| Crystal | Symmetry | Case | Functional | Remark | Calculated largest energy gap near the Fermi level [eV] | Calculated gap between the highest occupied and lowest unoccupied levels [eV] | experiment |
|---|---|---|---|---|---|---|---|
| CdZnSe2 | R3m, no. 160 | neutral vacancy on the zinc sublattice, 28-atom host supercell | r²SCAN | doubtful: the moment doesn't fit the electron count, so bands are partly filled on this k-mesh | 1.437 | 0.000 | undoped CdZnSe2 (alloy, F-43m): band gap 2.1 eV (experimental value quoted from Adachi's 2009 compilation) |
| bismuth oxyselenide (Bi2O2Se) | I4/mmm, no. 139 | neutral selenium interstitial, 25-atom host supercell | HSE06@PBE | - | 1.204 | 1.204 | - |